Relaxed structures from a DFT study of Ce on C's site in C (Fd-3m)

They can include metastable forms and reference structures, such as a clean host or a free molecule. Learned potentials proposed many of the starting structures, and made any amorphous part.

A periodic cell (C127Ce, charge -3, net moment 3 μB), relaxed in DD-RSH-CAM with forces of up to 0.23 eV/Å left:
128
Lattice="7.1195 -7.1195 0 7.1195 0 7.1195 0 -7.1195 7.1195" pbc="T T T"
C 4.863 -3.969 1.327
C 3.152 -2.262 1.324
C 6.406 -5.511 1.608
C 1.614 -0.717 1.607
C 3.99 -4.889 2.228
C 2.228 -3.131 2.228
C 7.611 -8.509 2.277
C 5.732 -6.636 2.268
C 6.688 -7.554 3.114
C 8.451 -5.792 3.116
C 3.114 -4.009 3.112
C 6.684 -3.969 3.148
C 1.329 -2.26 3.15
C 4.899 -2.222 3.111
C 4.863 -5.793 3.15
C 3.154 -0.435 3.15
C 7.57 -10.234 4.003
C 5.784 -8.451 4.002
C 9.348 -8.457 4.018
C 4.003 -6.67 4
C 7.565 -6.673 4.006
C 2.228 -4.893 3.988
C 5.777 -4.892 4.017
C 4.004 -3.115 4.003
C 6.676 -9.344 4.891
C 4.896 -7.566 4.889
C 8.458 -7.567 4.896
C 3.152 -5.796 4.856
C 6.675 -5.785 4.896
C 10.237 -5.785 4.892
C 1.328 -3.97 4.857
C 4.899 -4.009 4.894
C 8.456 -4.005 4.89
C 6.684 -2.262 4.856
C 3.114 -2.223 4.894
C 4.862 -0.438 4.854
C 7.61 -11.96 5.729
C 2.271 -6.637 5.729
C 5.785 -10.234 5.785
C 9.348 -10.219 5.777
C 4.003 -8.456 5.782
C 7.563 -8.454 5.784
C 11.109 -8.461 5.777
C 5.782 -6.675 5.783
C 9.343 -6.674 5.784
C 4.015 -4.891 5.778
C 7.563 -4.896 5.784
C 5.779 -3.129 5.776
C 1.612 -5.513 6.4
C 6.402 -0.721 6.394
C 6.689 -11.122 6.683
C 4.894 -9.347 6.672
C 8.456 -9.34 6.671
C 3.116 -7.555 6.681
C 6.675 -7.564 6.672
C 10.231 -7.565 6.673
C 4.897 -5.785 6.671
C 8.455 -5.784 6.672
C 12.017 -5.797 6.684
C 3.151 -3.969 6.682
C 6.676 -4.01 6.672
C 10.237 -4.005 6.673
C 4.862 -2.261 6.679
C 8.448 -2.228 6.679
C 9.391 -11.961 7.527
C 12.849 -8.501 7.523
Ce 7.565 -13.793 7.558
C 5.731 -11.966 7.604
C 4.002 -10.237 7.566
C 7.565 -10.229 7.565
C 11.121 -10.231 7.559
C 2.275 -8.508 7.601
C 5.782 -8.453 7.561
C 9.342 -8.453 7.563
C 4.001 -6.675 7.562
C 7.562 -6.675 7.562
C 11.118 -6.676 7.563
C 5.782 -4.897 7.563
C 9.342 -4.897 7.561
C 7.564 -3.119 7.56
C 8.449 -11.118 8.447
C 12.015 -7.555 8.442
C 3.117 -5.795 8.443
C 6.688 -2.226 8.442
C 6.675 -9.34 8.453
C 10.237 -9.345 8.452
C 4.897 -7.565 8.453
C 8.455 -7.565 8.452
C 6.675 -5.784 8.452
C 10.232 -5.785 8.452
C 4.894 -4.002 8.453
C 8.457 -4.009 8.453
C 11.123 -12.012 9.343
C 5.779 -10.22 9.348
C 9.34 -10.23 9.342
C 12.904 -10.234 9.339
C 4.017 -8.46 9.347
C 7.563 -8.454 9.34
C 11.12 -8.454 9.34
C 5.782 -6.674 9.341
C 9.343 -6.675 9.34
C 7.563 -4.895 9.34
C 9.394 -13.835 9.397
C 7.533 -11.963 9.389
C 10.234 -11.124 10.233
C 8.456 -9.344 10.233
C 12.018 -9.342 10.231
C 6.675 -7.565 10.227
C 10.236 -7.564 10.232
C 4.896 -5.783 10.235
C 8.458 -5.783 10.228
C 6.676 -4.005 10.234
C 11.122 -13.8 11.124
C 9.341 -12.015 11.124
C 12.904 -12.018 11.122
C 7.56 -10.234 11.121
C 11.124 -10.235 11.122
C 5.777 -8.458 11.106
C 9.341 -8.454 11.117
C 7.566 -6.677 11.117
C 12.018 -11.127 12.013
C 10.234 -9.344 12.011
C 8.451 -7.559 12.006
C 6.689 -5.797 12.01
C 12.851 -13.835 12.852
C 11.122 -12.015 12.905
C 9.34 -10.236 12.903
C 7.532 -8.504 12.85
